Simulation summary

- Cu12Sb4S13 tetrahedrite: rev-vdW-DF2 cell volume per atom 19 Å3/atom; vs experiment: volume = 19.00 Å³/atom (295 K, diffraction)
- Ge1 P4 Rb4 Se12 [Pca21]: r²SCAN+D4 cell volume per atom 30 Å3/atom; vs experiment: volume = 30.18 Å³/atom (293 K, diffraction)
- beta-brass (CuZn): r²SCAN0 cell volume per atom 13 Å3/atom; vs experiment: volume = 12.77 Å³/atom (diffraction)
- Br1 S1 Sb1 [Pnma]: BEEF-vdW cell volume per atom 31 Å3/atom; vs experiment: volume = 26.18 Å³/atom (diffraction)
- Lu [P63/mmc]: HSE06+D3 cell volume per atom 29 Å3/atom; vs experiment: volume = 29.69 Å³/atom (diffraction)
- monazite SmPO4: r²SCAN+rVV10 cell volume per atom 12 Å3/atom; vs experiment: volume = 11.76 Å³/atom (diffraction)
- hexagonal MgB2: r²SCAN, at 300 K with vibrations cell volume per atom 10 Å3/atom; vs experiment: volume = 9.68 Å³/atom (diffraction)
- As1 Gd1 [Fm-3m]: LAK cell volume per atom 27 Å3/atom; vs experiment: volume = 25.08 Å³/atom (diffraction)